Calculated properties

1. tetragonal Fe-Pt-Co compound Fe2Pt3Co (P4/mmm): DFT-HSE06 electronic DOS in a window of about ±0.4 eV centered on the Fermi energy 0.431 states/eV per atom, spin polarisation in the vicinity of the Fermi level -49.49 %, largest local spin magnetic moment μ_spin 3.490 μB
2. monoclinic Ta-V-Pd-Au compound Ta5VPdAu (Pm), superlattice, 2/2 stacking: PET-OMat-S (machine-learned potential) heat of formation -0.1 eV per atom
3. HgZnS2 (Cm): DFT-HSE06 calculated band gap Eg 1.6 eV
4. orthorhombic TbYCuInC (Pmmm), superlattice, 3/3 stacking: DFT-PBEsol electronic DOS in a window of about ±0.4 eV centered on the Fermi energy 1.812 states/eV per atom, spin polarisation in the vicinity of the Fermi level -61.40 %, largest local spin magnetic moment μ_spin 5.900 μB
5. tetragonal Ni-Pt-Au-Zn compound NiPtAuZn (P4/mmm), superlattice, 1/1 stacking: PET-OMat-S (machine-learned potential) single-crystal elastic constant C44 67.80 GPa, Poisson's ratio νH in the Hill approximation 0.366, longitudinal sound speed in the polycrystalline material 3.917 km/s, vt (polycrystal) 1.800 km/s, Debye temperature ΘD from the average sound velocity 247.5 K
6. tetragonal molybdenum monoboride (I4_1/amd): MACE-MPA-0 (machine-learned potential) volume per atom 10 Å³/atom; vs lab value: volume 10.23 Å³/atom (diffraction)
7. cubic lithium lutetium palladium germanide LiLuPdGe (F-43m): DFT-PBEsol heat of formation -0.7 eV per atom
8. rhombohedral NbSeSH (R3m), superlattice, 1/1 stacking: SCAN+rVV10 heat of formation -0.9 eV per atom
9. monoclinic Sr2MgZnP2F2 (P2_1/m), superlattice, 2/2 stacking: DFT-PBEsol electron effective mass 0.38 m₀
10. monoclinic iridium rhodium germanide IrRhGe2 (P2_1/c), superlattice, 2/2 stacking: DFT-r2SCAN electronic DOS in a window of about ±0.4 eV centered on the Fermi energy 0.471 states/eV per atom
11. rhombohedral niobium tungsten boride NbWB4 (R3m), superlattice, 1/1 stacking: MACE-MPA-0 (machine-learned potential) Hill-averaged shear modulus GH 217.7 GPa, Young's modulus E in the Hill approximation 527.7 GPa, maximum zone-centre vibrational frequency of the computational cell 870.0 cm^-1, Poisson's ratio νH in the Hill approximation 0.212, longitudinal sound speed in the polycrystalline material 8.049 km/s, vt (polycrystal) 4.865 km/s
12. monoclinic Cu-Al compound CuAl4 (C2/m): DFT-PBEsol heat of formation 0.0 eV per atom
13. cubic Hf-Au-In compound HfAuIn (F-43m): WC electron effective mass 0.30 m₀
14. monoclinic Mg-Y-Al-Zn compound Mg4Y6AlZn (P2/m), superlattice, 1/1 stacking: DFT-r2SCAN ρ 3.865 g/cm^3, avg. NN distance rNN 3.188 Å, cell length a 6.466 Å, lattice parameter b 5.264 Å, c-axis lattice parameter 9.125 Å, β (conventional cell) 90.02 deg
15. tetragonal uranium copper phosphide UCuP2 (P4/nmm): DFT-PBEsol ρ 9.489 g/cm^3, avg. NN distance rNN 2.547 Å, cell length a 3.685 Å, c-axis lattice parameter 9.369 Å, mean nearest-neighbour (NN) distance of copper for a coordination number of 4 2.390 Å; vs lab value: UCuP2 (tetragonal): density 9.01 g/cm³
16. Hf2CoSb (P21/m): DFT-r2SCAN ρ 11.60 g/cm^3, avg. NN distance rNN 2.593 Å, cell length a 5.609 Å, lattice parameter b 3.735 Å, c-axis lattice parameter 7.683 Å, β (conventional cell) 107.0 deg
17. cubic Au-Zn compound AuZn2 (Fm-3m): DFT-PBEsol electronic DOS in a window of about ±0.4 eV centered on the Fermi energy 0.355 states/eV per atom
18. CsAgCdSe2 (I-4m2): DFT-PBEsol heat of formation -0.7 eV per atom
19. orthorhombic Ta-Ti-W-Ir compound Ta3Ti3WIr5 (Cmm2), superlattice, 1/1 stacking: DFT-r2SCAN mean nearest-neighbour (NN) distance of tantalum for a coordination number of 14 2.962 Å
20. tetragonal lanthanum ruthenium germanide LaRuGe (P4/nmm): DFT-PBEsol single-crystal elastic constant C33 98.86 GPa, single-crystal elastic constant C44 18.78 GPa, Poisson's ratio νH in the Hill approximation 0.295, longitudinal sound speed in the polycrystalline material 4.012 km/s, vt (polycrystal) 2.162 km/s, Debye temperature ΘD from the average sound velocity 258.8 K
21. orthorhombic hafnium ruthenium germanide HfRuGe (Pnma): optB86b-vdW calculated band gap Eg 0.0 eV
22. trigonal ordered Mg0.5Zn0.5S (P3m1), superlattice, 2/2 stacking: BLYP+U electron effective mass 0.21 m₀
23. fluorite-type CuAl2 (Fm-3m): DFT (LDA) volume per atom 15 Å³/atom; vs lab value: CuAl2 (I4/mcm): volume 14.96 Å³/atom (diffraction)
24. ZrPdGa (P63/mmc): DFT-HSE06 heat of formation -0.9 eV per atom
25. tetragonal Hf-Au-Al-In compound Hf4Au2AlIn (P4/mmm), superlattice, 1/1 stacking: DFT-r2SCAN ρ 13.44 g/cm^3, avg. NN distance rNN 2.973 Å, cell length a 4.296 Å, c-axis lattice parameter 8.366 Å, mean nearest-neighbour (NN) distance of aluminum for a coordination number of 12 2.980 Å, mean nearest-neighbour (NN) distance of indium for a coordination number of 12 3.043 Å
26. AgAuF4 (Pmmm), 1 + 1 superlattice: r2SCAN+D3(BJ) calculated band gap Eg 0.0 eV
27. hexagonal HfZrCN (P-6m2), superlattice, 2/2 stacking: vdW-DF (remark: doubtful: it includes the strain energy of another functional's geometry) heat of formation -1.5 eV per atom
28. orthorhombic Ti-Ni-Pt-Ga compound TiNiPt2Ga2 (Amm2): DFT-HSE06 electronic DOS in a window of about ±0.4 eV centered on the Fermi energy 0.486 states/eV per atom
29. V4AlInC2 (P-6m2), 1 + 1 superlattice: DFT-PBEsol volume per atom 12 Å³/atom
30. PbSeS (P4/nbm), 2 + 2 superlattice: TASK calculated band gap Eg 0.6 eV
31. tetragonal ordered NdCd0.5Hg0.5 (P4/mmm), superlattice, 1/1 stacking: DFT-PBEsol largest local spin magnetic moment μ_spin 3.251 μB, electronic DOS in a window of about ±0.4 eV centered on the Fermi energy 3.391 states/eV per atom, spin polarisation in the vicinity of the Fermi level 81.43 %
32. cubic ordered RhAl0.5Ga0.5 (Fm-3m), superlattice, 1/1 stacking: MS2 (remark: doubtful: it includes the strain energy of another functional's geometry) heat of formation -0.9 eV per atom